DFT results

Formula; Symmetry; System; Functional; Remark; Result; experiment
IrCaSi3; No. 107; indium-on-silicon substitution (5-fold site), 1 in 15; r2SCAN meta-GGA; -; average DOS within approximately ±0.4 eV of the Fermi level 0.319 states/eV per atom; -
TaTiSi2; No. 166; neutral missing silicon atom, 28-atom cell; DFT (PBE); -; average DOS within approximately ±0.4 eV of the Fermi level 0.503 states/eV per atom; -
NbHf3N4; No. 221; -; DFT (PBE); -; average DOS within approximately ±0.4 eV of the Fermi level 0.390 states/eV per atom; -
Bi2Cs; No. 227; -; r2SCAN meta-GGA; doubtful; average DOS within approximately ±0.4 eV of the Fermi level 0.428 states/eV per atom; -
HfTiSe4; No. 164; -; DFT-LDA; -; average DOS within approximately ±0.4 eV of the Fermi level 0.252 states/eV per atom; -
WC-type NbN; -; neutral interstitial nitrogen, 36-atom cell; DFT-LDA; -; average DOS within approximately ±0.4 eV of the Fermi level 0.183 states/eV per atom; -
Al4Cu; No. 71; neutral missing copper atom, 35-atom cell; DFT (PBEsol); -; average DOS within approximately ±0.4 eV of the Fermi level 0.410 states/eV per atom; -
Hf3WO8; No. 21; -; DFT (PBEsol); doubtful; average DOS within approximately ±0.4 eV of the Fermi level 0.498 states/eV per atom; -
HfZr2TiN4; P4/mmm; W substituting for Zr, 12.5% W; DFT (PBE); -; average DOS within approximately ±0.4 eV of the Fermi level 0.385 states/eV per atom; -
Ta4HfC5; No. 166; -; r2SCAN+SOC; -; average DOS within approximately ±0.4 eV of the Fermi level 0.270 states/eV per atom; -
L12 PtAu3; Pm-3m; -; DFT (PBE); doubtful; average DOS within approximately ±0.4 eV of the Fermi level 0.460 states/eV per atom; -
TaTiSi4; No. 5; molybdenum-on-titanium substitution, 1 in 5; DFT (PBEsol); -; average DOS within approximately ±0.4 eV of the Fermi level 0.420 states/eV per atom; -
W3NbS4Se4; No. 156; neutral missing selenium atom (site 1 of 4), 36-atom cell; PBE+D3(BJ); -; average DOS within approximately ±0.4 eV of the Fermi level 0.217 states/eV per atom; -
WS2; Pmn21; -; PW91; -; average DOS within approximately ±0.4 eV of the Fermi level 0.296 states/eV per atom; -
Si4GeC3; No. 156; -; DFT (PBE); -; average DOS within approximately ±0.4 eV of the Fermi level 0.214 states/eV per atom; -
NbSrKPO6; No. 216; -; r2SCAN meta-GGA; -; average DOS within approximately ±0.4 eV of the Fermi level 0.400 states/eV per atom; -
Mo3WSe2Te6; -; sheet; vdW-DF-C09; -; average DOS within approximately ±0.4 eV of the Fermi level 0.317 states/eV per atom; -
Zr3TiSSe7; No. 156; -; r2SCAN meta-GGA; -; average DOS within approximately ±0.4 eV of the Fermi level 0.129 states/eV per atom; -
LuFe2; Fd-3m; -; DFT (PBEsol); -; "average DOS within approximately ±0.4 eV of the Fermi level 0.913 states/eV per atom; spin polarization near the Fermi level -2.16 %; max. atomic spin moment ms 1.611 μB"; ordered moment 1.7 μB (C15 cubic Laves, for Fe, neutron diffraction)
W4Mo3N7; P-6m2; -; RPBE; -; average DOS within approximately ±0.4 eV of the Fermi level 0.554 states/eV per atom; -
Ga3V3N8; P-6; -; AM05; doubtful; average DOS within approximately ±0.4 eV of the Fermi level 0.151 states/eV per atom; -
CuAl; No. 166; iron-on-copper substitution, 1 in 16; DFT-LDA; -; "average DOS within approximately ±0.4 eV of the Fermi level 0.370 states/eV per atom; spin polarization near the Fermi level -6.94 %; total magnetization of the cell 0.905 μB; max. atomic spin moment ms 0.927 μB"; -
TaHfS2Te2; -; sheet; DFT (PBE); doubtful; average DOS within approximately ±0.4 eV of the Fermi level 0.436 states/eV per atom; -
Ba3Al3Si2Ge; R32; -; DFT (PBE); -; "average DOS within approximately ±0.4 eV of the Fermi level 0.528 states/eV per atom; mixing energy relative to BaAlGe and BaAlSi in the P-6m2 structure -0.115 meV/atom"; -